Calculated properties

## monoclinic Pd₂Ni₆Fe (No. 12)
r2SCAN results
V/N: 11.8 Å^3/atom

## monoclinic MoAgBa₂O₆ (No. 12)
r2SCAN results
V/N: 14.4 Å^3/atom

## orthorhombic AlAu₄La (No. 65)
r2SCAN results
V/N: 20.4 Å^3/atom

## monoclinic LaCsP₄O₁₂ (No. 4)
r2SCAN results
V/N: 16.5 Å^3/atom
experiment: volume 16.23 Å³/atom (293 K, diffraction)

## tetragonal Ir₂WTi₃ (No. 123)
r2SCAN results
V/N: 15.2 Å^3/atom

## trigonal YCu₃O₆H₆Cl₃ (No. 164)
r2SCAN+U results
V/N: 11.7 Å^3/atom

## rhombohedral PaNd₃K₃S₈ (No. 166)
r2SCAN+rVV10 results
V/N: 29.1 Å^3/atom

## monoclinic C₁₇H₁₆O₂ (No. 4)
r2SCAN+rVV10 results
V/N: 8.8 Å^3/atom

## tetragonal PtNi₂Ta₂ (No. 127)
r2SCAN results
V/N: 14.2 Å^3/atom

## monoclinic ZrHfS₃ (No. 12)
r2SCAN results
V/N: 20.2 Å^3/atom

## Cs3Mo2O8H (C2/m)
r2SCAN results
V/N: 20.6 Å^3/atom

## hexagonal AlTa₄GeC₂ (No. 187)
r2SCAN results
V/N: 14.2 Å^3/atom

## rhombohedral HfLi₂TeO₆ (No. 146)
r2SCAN results
V/N: 10.6 Å^3/atom

## monoclinic RaCrAs₂O₈ (No. 12)
r2SCAN+U results
V/N: 14.6 Å^3/atom

## Ca5Pt (Pnma)
r2SCAN results
V/N: 35.0 Å^3/atom

## hexagonal Zn₃Pt₂IrLa₃ (No. 189)
r2SCAN results
V/N: 21.6 Å^3/atom

## trigonal PuSrKBr₆ (No. 163)
r2SCAN+U results
V/N: 39.6 Å^3/atom

## monoclinic PtSr₂Sb₂ (No. 12)
r2SCAN+rVV10 results
V/N: 29.3 Å^3/atom

## TaAl (Cmcm)
r2SCAN results
V/N: 16.5 Å^3/atom

## YScZn (P63/mmc)
r2SCAN results
V/N: 22.9 Å^3/atom

## tetragonal BaLi₂SiS₄ (No. 121)
r2SCAN results
V/N: 22.0 Å^3/atom

## Ge3MoF9 (Cc)
r2SCAN+U results
V/N: 17.2 Å^3/atom

## tetragonal Tl₂SeBr₂Cl₄ (No. 87)
r2SCAN+rVV10 results
V/N: 27.5 Å^3/atom

## Rb3PaSe4 (Cmmm)
r2SCAN+rVV10 results
V/N: 34.7 Å^3/atom